Calculated properties

HfZrSi2O8 in I-4m2, +1.6% biaxial strain in the (001) plane, other dimensions held
functional: LAK
theoretical smallest valence-to-conduction band gap at the same k-point: 5.326 eV

In in R-3m
functional: PBEsol
V/N: 25.6 Å3/atom
expt.: In (I4/mmm): volume 25.49 Å³/atom (diffraction)

Ag2Cu7Ni3 in P-4m2
functional: PBEsol
remark: doubtful
N(E) within ~0.4 eV of E_F: 0.580 states/eV per atom

Al4CoRh2Ru in P4mm, (001) plane strained biaxially by -0.75%
functional: WC
N(E) within ~0.2 eV of E_F: 0.293 states/eV per atom

CdP2Si in P-4m2, at a pressure of 2 GPa
functional: PBE
remark: without LO-TO splitting
ω_max(Γ): 496 1/cm

CdCr3O7 in R-3
functional: PBE+U
theoretical lowest unoccupied minus highest occupied band energy on the Brillouin-zone sampling grid (can exceed the band gap, 0 if smaller than 0.1 eV): 0.64 eV

HfTiS4, sheet
functional: PBE
theoretical energy gap: 0.49 eV

As4Fe in C2/c, (100) plane strained biaxially by +1.5%
functional: PBE0
remark: doubtful: the step to a band edge, which was taken from another method's bands, may not hold here
theoretical smallest valence-to-conduction band gap at the same k-point: 2.477 eV

ordered Sn0.5Ge0.5O2 in Cmmm
functional: PBE
G_H: 85.98 GPa
Young's modulus (Voigt–Reuss–Hill average): 220.9 GPa

Sr2SbF in P4/mmm
functional: PBEsol
bulk modulus B_0: 41 GPa

B2 RuTi in Pm-3m
functional: PBEsol
V/N: 14.1 Å3/atom
expt.: volume 14.42 Å³/atom (diffraction)

NiPS3 in C2/m
functional: rVV10
V/N: 18.9 Å3/atom

Fe3O8PbSe in Fdd2
functional: PBE+U
unit-cell parameter a: 5.222 Å
b: 10.19 Å
c: 26.55 Å

Au4Pd in C2/m, (010) plane strained biaxially by +3%
functional: MACE-MPA-0 (machine-learned potential)
V/N: 17.9 Å3/atom

ordered ZnSn0.5Ge0.5O3 in R3
functional: PBEsol
remark: doubtful
hole conductivity effective mass (directional harmonic mean): 2.435 m0

Ba3NP in Pm-3m, cell parameters taken from Sr3NP
functional: PBEsol
softest optical mode frequency at q = 0 (negative if unstable): -441.1 1/cm

RhCo in R-3m
functional: SevenNet-l3i5 (machine-learned potential)
V/N: 12.5 Å3/atom

h-BN in P6_3/mmc
functional: PBE
conduction-band effective mass: 0.51 m0

TaO2F in P4/mmm, -3.6% uniaxial strain along [001]
functional: PBE
strain-induced change in total energy: 24.14 meV atom⁻¹
applied uniaxial stress (σ > 0 for tension): -14.29 GPa

anatase O2Ti in I4_1/amd, ε_[001] = -1%, uniaxial
functional: GFN1-xTB (tight binding)
softest optical mode frequency at q = 0 (negative if unstable): -54.67 1/cm

CuI in P3m1, +2% (0001) biaxial strain, out-of-plane dimension fixed
functional: GLLB-SC
conduction-band effective mass: 0.24 m0
expt.: unstrained CuI (F-43m): electron mass 0.33 m_e (from emission band temperature shift, exciton-electron collision emission)

ordered Ga0.5Al0.5As0.5Sb0.5 in R3m
functional: PET-OMat-S (machine-learned potential)
heat of formation: -0.26 eV atom⁻¹

Ge2SbAsTe5 in P3m1, +1.5% biaxial strain in the (0001) plane
functional: GLLB-SC
theoretical smallest valence-to-conduction band gap at the same k-point: 0.439 eV

Ag in Fm-3m
functional: optB88-vdW
N(E) within ~0.2 eV of E_F: 0.268 states/eV per atom
Fermi-surface average of v_F: 14.32 10⁵ m/s
G_H: 27.36 GPa
Young's modulus (Voigt–Reuss–Hill average): 75.05 GPa
elastic constant C11: 113.0 GPa
elastic constant C12: 89.60 GPa
expt.: shear modulus 30 GPa (polycrystal, annealed, commercial purity), Young's modulus 82.7 GPa (isotropic), C11 120 GPa (fcc, single crystal, 298 K), C12 93.4 GPa (A1, single crystal, 298 K, adiabatic)